Computed values

| Compound | Symmetry | Case | Functional | Remark | Result | measured |
|---|---|---|---|---|---|---|
| orthorhombic AlCsSe2 | Ama2 | - | GGA-PBEsol | - | ⟨ε∞⟩ 3.724; mean long-wavelength refractive index 1.930 | - |
| monoclinic SnSc2GeO7 | Cm | - | GGA-PBEsol | - | ⟨ε∞⟩ 3.973; mean long-wavelength refractive index 1.993 | - |
| hexagonal SiO2 | P6322 | - | DFT-LDA | - | ⟨ε∞⟩ 2.169; mean long-wavelength refractive index 1.473; birefringence Δn (ne − no) 0.005 | SiO2 (phase not stated): electronic permittivity = 2.37; SiO2 (quartz): refractive index = 1.544 (white light); SiO2 (quartz, P3121): size of the birefringence = 0.009 (amethyst quartz) |
| tetragonal ordered In0.2Al0.8Sb | I-4m2 | -2.4% biaxial strain in the (001) plane | GGA-PBEsol | doubtful | ⟨ε∞⟩ 12.63; mean long-wavelength refractive index 3.554 | - |
| monoclinic La4Te2Se2H3F | Cm | - | GGA-PBEsol | - | ⟨ε∞⟩ 8.708; mean long-wavelength refractive index 2.951 | - |
| cubic ordered CsBa0.5Sr0.5F3 | Fm-3m | - | GGA-PBEsol | - | ⟨ε∞⟩ 2.271; mean long-wavelength refractive index 1.507; birefringence Δn (ne − no) 0.000 | - |
| orthorhombic ordered In0.5Al0.5P0.75Sb0.25 | Pmm2 | - | EV93 | doubtful | ⟨ε∞⟩ 9.419; mean long-wavelength refractive index 3.069 | - |
| monoclinic Sn2BaTl2Te4 | C2/m | -1.5% uniaxial strain along [010] | GGA-PBEsol | doubtful | ⟨ε∞⟩ 17.91; mean long-wavelength refractive index 4.232 | - |
| orthorhombic AgMgCsSe2 | Cmme | - | N12 | - | ⟨ε∞⟩ 4.770; mean long-wavelength refractive index 2.184 | - |
| rhombohedral Ca2BaSeO6 | R-3 | - | HLE16 | - | ⟨ε∞⟩ 3.322; mean long-wavelength refractive index 1.823; birefringence Δn (ne − no) 0.003 | - |
| tetragonal ordered Cs1.5Rb0.5N3Br | P4 | - | AM05 | - | ⟨ε∞⟩ 2.779; mean long-wavelength refractive index 1.667; birefringence Δn (ne − no) -0.106 | - |
| Cd4S2SeTe | I-42m | - | GGA-PBEsol | doubtful | ⟨ε∞⟩ 7.743; mean long-wavelength refractive index 2.783 | - |
| tetragonal ordered ZnS0.4Se0.4Te0.2 | I-4m2 | - | GGA-PBEsol | doubtful | ⟨ε∞⟩ 7.348; directionally averaged lattice thermal conductivity κL at room temperature 9.791 W/m-K; phonon thermal conductivity κph in the plane normal to c at room temperature 11.41 W/m-K; average κL at room temperature (isotopically pure) 10.17 W/m-K; mean long-wavelength refractive index 2.711 | - |
| CsRbH2Te2 | Pm | - | EV93 | - | ⟨ε∞⟩ 3.069; mean long-wavelength refractive index 1.752 | - |
| CaHgBr2 | R-3m | - | DFT-LDA | - | ⟨ε∞⟩ 3.458; mean long-wavelength refractive index 1.859; birefringence Δn (ne − no) -0.065; minimum optical phonon frequency ω_min at the Γ point (imaginary modes negative) 26.28 cm⁻¹ | - |
| tetragonal GaAu2BS4 | I-4 | - | r2SCAN+D4 | doubtful | ⟨ε∞⟩ 8.982; mean long-wavelength refractive index 2.997 | - |
| orthorhombic HfCdO3 | Cmcm | - | GGA-PBEsol | - | ⟨ε∞⟩ 5.284; mean long-wavelength refractive index 2.299 | - |
| monoclinic ZrCu2RbKTe4 | P2 | - | GGA-PBEsol | doubtful | ⟨ε∞⟩ 7.322; mean long-wavelength refractive index 2.706 | - |
| monoclinic Cs4H4Se3S | Cm | - | r2SCAN+D3(BJ)-ATM | - | ⟨ε∞⟩ 2.806; mean long-wavelength refractive index 1.675 | - |
| ScGa2AlN4 | I-4 | - | GAM | - | ⟨ε∞⟩ 5.676; mean long-wavelength refractive index 2.382; birefringence Δn (ne − no) 0.005 | - |
| spinel Ga2ZnO4 | - | - | GGA-PBEsol | - | ⟨ε∞⟩ 4.249; mean long-wavelength refractive index 2.061; birefringence Δn (ne − no) 0.000 | electronic permittivity = 3.78 (single crystal, infrared ellipsometry), refractive index = 1.936 (spinel, single crystal, at 800 nm, ellipsometry) |
| ScHfTaO6 | P42nm | - | r2SCAN+D3(BJ) | - | ⟨ε∞⟩ 4.676; mean long-wavelength refractive index 2.162; birefringence Δn (ne − no) 0.119 | - |
| rhombohedral Ga2Zn3Se6 | R3 | +2% uniaxial strain along [0001] | GGA-PBEsol | doubtful | ⟨ε∞⟩ 7.622; mean long-wavelength refractive index 2.761 | - |
| AgLaTe2 | R-3m | - | r2SCAN meta-GGA | - | ⟨ε∞⟩ 9.470; mean long-wavelength refractive index 3.077 | - |
| rhombohedral ordered In0.75Ga0.125Al0.125P | R3m | - | GGA-PBEsol | doubtful | ⟨ε∞⟩ 10.91; directionally averaged lattice thermal conductivity κL at room temperature 26.39 W/m-K; phonon thermal conductivity κph in the plane normal to c at room temperature 29.60 W/m-K; lattice thermal conductivity in the c direction at room temperature 19.98 W/m-K; average κL at room temperature (isotopically pure) 26.59 W/m-K; mean long-wavelength refractive index 3.302 | - |
| tetragonal Mg2SiSe4 | I-42m | - | r2SCAN meta-GGA | - | ⟨ε∞⟩ 4.560; mean long-wavelength refractive index 2.135; birefringence Δn (ne − no) 0.013 | - |
| orthorhombic Zn2MgSrHF7 | Amm2 | - | GGA-PBEsol | - | ⟨ε∞⟩ 2.557; mean long-wavelength refractive index 1.599 | - |
| tetragonal ordered In0.5Ga0.25Al0.25Sb | I-4 | - | r2SCAN meta-GGA | doubtful | ⟨ε∞⟩ 13.82; mean long-wavelength refractive index 3.718 | - |
| K2NiF4-type Ca2SiO4 | I4/mmm | +2.4% uniaxial strain along [110] | PBEsol+D3(BJ) | - | ⟨ε∞⟩ 3.797; mean long-wavelength refractive index 1.949 | unstrained Ca2SiO4 (β (larnite), P21/c): refractive index = 1.715 (at 589 nm) |
| tetragonal BeSiSb2 | I-42d | - | GGA-PBEsol | doubtful | ⟨ε∞⟩ 13.78; mean long-wavelength refractive index 3.712 | - |
| rhombohedral BeK2Rb2P2 | R3m | - | r2SCAN+D3(BJ)-ATM | - | ⟨ε∞⟩ 4.023; mean long-wavelength refractive index 2.006 | - |
| orthorhombic ordered Mg0.5Zn0.5Se | Pmn21 | - | GGA-PBEsol | - | ⟨ε∞⟩ 5.805; mean long-wavelength refractive index 2.409 | - |